{"compound": "MgCu₂Si₂", "space_group": "I4/mmm", "method": "PBEsol", "formation energy [eV/atom]": -0.1}
{"compound": "CsFeP", "space_group": "P4/nmm", "method": "PBEsol", "formation energy [eV/atom]": -0.5}
{"compound": "TlI₃ (thallium triiodide)", "space_group": "C2/m", "method": "r²SCAN+rVV10", "formation energy [eV/atom]": -0.3}
{"compound": "CsGaPb₂", "space_group": "P4/mmm", "method": "r²SCAN+rVV10", "formation energy [eV/atom]": -0.1}
{"compound": "ZrCrB₄", "space_group": "Cmmm", "method": "r2SCAN", "formation energy [eV/atom]": -0.7}
{"compound": "Ba2Mn2AuP3", "space_group": "P3m1", "method": "r²SCAN+rVV10", "formation energy [eV/atom]": -1.0}
{"compound": "BaYCuSe₃", "space_group": "Cmcm", "method": "r²SCAN+rVV10", "formation energy [eV/atom]": -1.9}
{"compound": "full-Heusler Co₂MnAl", "method": "r2SCAN", "formation energy [eV/atom]": -0.4, "experiment": "Co2MnAl (alloy, Pm-3m): formation enthalpy -110.4 kJ/mol (298 K, high-temperature direct synthesis calorimetry)"}
{"compound": "As₄O₄Cl₄", "space_group": "I4̄", "method": "r²SCAN+rVV10", "formation energy [eV/atom]": -1.1}
{"compound": "TaH", "space_group": "P3121", "method": "r2SCAN", "formation energy [eV/atom]": -0.2}
{"compound": "Li₂Mg₂S₃", "space_group": "R3̄m", "method": "r2SCAN", "formation energy [eV/atom]": -1.6}
{"compound": "ThRuAu", "space_group": "P4/nmm", "method": "PBE", "formation energy [eV/atom]": -0.4}
{"compound": "gersdorffite-P213 (nickel arsenic sulfide)", "method": "r2SCAN", "formation energy [eV/atom]": -0.4}
{"compound": "NaW₂O₆", "space_group": "I4/mmm", "method": "r2SCAN", "formation energy [eV/atom]": -2.3}
{"compound": "Li₆TlSb", "space_group": "R3̄m", "method": "r2SCAN", "formation energy [eV/atom]": -0.5}
{"compound": "PtAlSe", "space_group": "P2₁/c", "method": "r2SCAN", "formation energy [eV/atom]": -0.8}